formula, symmetry, system, theory, remark, ω_max(Γ) [cm^-1], experiment
ordered Hf0.5Zr0.5MoN2, P4/mmm, -, DFT (PBEsol), without LO-TO splitting, 590, -
VNbC, I-4m2, -, DFT (PBEsol), without LO-TO splitting, 778, -
D022 VAl3, I4/mmm, -, DFT (PBE), without LO-TO splitting, 378, -
YInN2, P3m1, -, DFT (PBEsol), without LO-TO splitting, 523, -
rutile GeO2, P42/mnm, -, DFT (PBEsol), without LO-TO splitting, 817, "highest zone-centre phonon 873 cm⁻¹ (rutile-type, 300 K, micro-Raman spectroscopy)"
Ga2AlP3, I-4m2, -, PET-OMat-S (machine-learned potential), without LO-TO splitting, 437, -
fluorite-type LuH2, Fm-3m, +1.5% biaxial strain in the (001) plane, vdW-DF-cx, without LO-TO splitting, 1214, "unstrained LuH2 (Fm-3m): highest zone-centre phonon 1200 cm⁻¹ (powder, Raman spectroscopy)"
ordered Ta0.5Nb0.5Ru, P4/mmm, -, DFT (PBEsol), without LO-TO splitting, 205, -
SrAuSb, P63/mmc, -, DFT (PBEsol), without LO-TO splitting, 156, -
BaCa2Sb2, P-3m1, -, PET-MAD-S 1.6 (machine-learned potential), without LO-TO splitting, 185, -
γ-TiAl, P4/mmm, -1.5% biaxial strain in the (001) plane, r2SCAN meta-GGA, without LO-TO splitting, 313, -
GaAl2P2Sb, I-4m2, -, DFT (PBEsol), without LO-TO splitting, 412, -
LiMg, P-6m2, lattice fixed to that of LiPt, DFT (PBE), without LO-TO splitting, 545, -
TiO2(B), -, -, DFT (PBEsol), without LO-TO splitting, 838, "TiO2 (C2/m): highest zone-centre phonon 857 cm⁻¹ (nanostructure, Raman spectroscopy)"
NbCo2Al, P4/mmm, -, DFT-LDA, without LO-TO splitting, 358, -
InBNAs, R3m, -, PET-OMAD-S (machine-learned potential), without LO-TO splitting, 950, -
zinc-blende BeSe, F-43m, at a pressure of 4 GPa, DFT (PBEsol), without LO-TO splitting, 544, "BeSe (F-43m): highest zone-centre phonon 501 cm⁻¹ (film, Raman scattering)"
InI, Cmcm, at 2 GPa, PET-OMAD-S (machine-learned potential), without LO-TO splitting, 107, -
C, Fd-3m, -0.8% uniaxial strain along [001], MEAM (force field), without LO-TO splitting, 759, "unstrained C (diamond, Fd-3m): highest zone-centre phonon 1332 cm⁻¹ (single crystal, Raman)"
SrMg2N2, P-3m1, uniaxial [11-20] strain of -1.6%, DFT (PBEsol), without LO-TO splitting, 490, -
LuRu2Sn, Fm-3m, -, PET-OMAD-S (machine-learned potential), without LO-TO splitting, 172, -
GaAl2AsN4, I-42m, -, PET-OMat-S (machine-learned potential), without LO-TO splitting, 622, -
TiHfCO, P4/mmm, -, DFT (PBEsol), without LO-TO splitting, 582, -
delafossite YCuO2, R-3m, -, PET-OMAD-S (machine-learned potential), without LO-TO splitting, 669, -